Simulation summary

ordered Mg<sub>0.125</sub>Zn<sub>0.875</sub>O (space group Amm2, orthorhombic) was studied in r2SCAN meta-GGA, where its hole effective mass (harmonic mean over directions) equals 0.612 mₑ.
ordered Cd<sub>0.5</sub>Zn<sub>0.5</sub>O (space group P3m1, trigonal) ([0001] axis strained uniaxially by -2%) was studied in r2SCAN meta-GGA, where its computed energy band gap equals 0.22 eV.
CuAl2-type CrSb<sub>2</sub> (space group I4/mcm, tetragonal) (moments aligned ferromagnetically) was studied in DFT (PBE), where its net magnetization equals 0.70 Bohr magnetons per atom. Experiment gives CrSb2 (I4/mcm) a saturation moment per atom of 0.4 μB (saturation moment).
HfZrCrN<sub>3</sub> (space group P3m1, trigonal) ([1-100] axis strained uniaxially by +1.5%) was studied in WC, where its net magnetization equals 0.00 Bohr magnetons per atom.
Within DFT-LDA, ReMoSSe<sub>3</sub> (space group P3m1, trigonal) (remark: doubtful) is found to have a largest local magnetic moment (spin contribution) of 0.000 μB.
Within GFN1-xTB (tight binding), alpha-Ti (space group P6<sub>3</sub>/mmc, hexagonal) (+2.4% (0001) biaxial strain) (remark: without LO-TO splitting) is found to have a top zone-centre optical mode of 305 1/cm.
Au5Pd3Sn8 (space group P-3m1) (-1.5% biaxial strain in the (0001) plane) was studied in WC, where its near-Fermi-level density of states (DOS, window half-width ≈ 0.4 eV) equals 0.356 states/eV per atom.
Within TPSS, ordered InTe<sub>0.5</sub>Se<sub>0.5</sub> (space group P4/mmm, tetragonal) (3 GPa) (remark: doubtful: the k-mesh, or the interpolation on it, may be too coarse) is found to have a near-Fermi-level density of states (DOS, window half-width ≈ 0.2 eV) of 0.505 states/eV per atom and an avg. Fermi velocity v<sub>F</sub> of 6.697 10⁵ m/s.
Within DFT-LDA, Al<sub>2</sub>Cu (space group P-3m1, trigonal) (+4.5% equibiaxial strain in (11-20), other strain components zero) is found to have a computed energy band gap of 0.00 eV. Experimentally, unstrained Al2Cu (Al2Cu type, I4/mcm) has a band gap of 0 eV (a metal, no gap).
Ti<sub>3</sub>CoPd<sub>2</sub>Ge<sub>3</sub> (space group Amm2, orthorhombic) (sheared by +2.25% between the [010] and [001] axes) was studied in optB86b-vdW, where its near-Fermi-level density of states (DOS, window half-width ≈ 0.2 eV) equals 0.789 states/eV per atom.
Within DFT (PBE), ordered Sn<sub>0.0625</sub>Ge<sub>0.5625</sub>Si<sub>0.375</sub> (space group P3m1, trigonal) is found to have a cell length a of 4.024 Å, a lattice constant c of 26.45 Å, a D<sub>calc</sub> of 4.213 g/cm³, an average nearest-neighbor distance ⟨d<sub>NN</sub>⟩ of 2.450 Å, a shortest Sn–neighbor distance in the first coordination shell of 2.570 Å and a distance from tin to the furthest atom in its first coordination sphere of 2.627 Å.
Within rev-vdW-DF2, PbSiCSn (space group Pmm2, orthorhombic) ([010] axis strained uniaxially by -2%) (remark: doubtful) is found to have an E<sub>strained</sub> − E<sub>unstrained</sub> of 2.697 meV per atom.
YNbO<sub>4</sub> (space group P2<sub>1</sub>/c, monoclinic) was studied in DFT (PBEsol), where its hole effective mass (harmonic mean over directions) equals 4.275 mₑ.
fluorite HfH<sub>2</sub> (space group Fm-3m, cubic) was studied in r2SCAN meta-GGA (remark: doubtful: the cell is unstable against strain in DFT), where its stiffness matrix element C11 equals 74.64 GPa, its stiffness matrix element C12 equals 200.0 GPa and its stiffness matrix element C44 equals -68.14 GPa.
ordered Ga<sub>0.5</sub>Al<sub>0.5</sub>P (space group P-4m2, tetragonal) (+1.5% equibiaxial strain in (001), other strain components zero) was studied in rSCAN, where its E<sub>strained</sub> − E<sub>unstrained</sub> equals 5.805 meV per atom and its avg. in-plane stress (+ = tension) equals 2.934 GPa.
Within PET-OMat-S (machine-learned potential), Ta<sub>2</sub>Mo<sub>2</sub>GeSi<sub>7</sub> (space group Imm2, orthorhombic) (remark: without LO-TO splitting) is found to have a top zone-centre optical mode of 375 1/cm.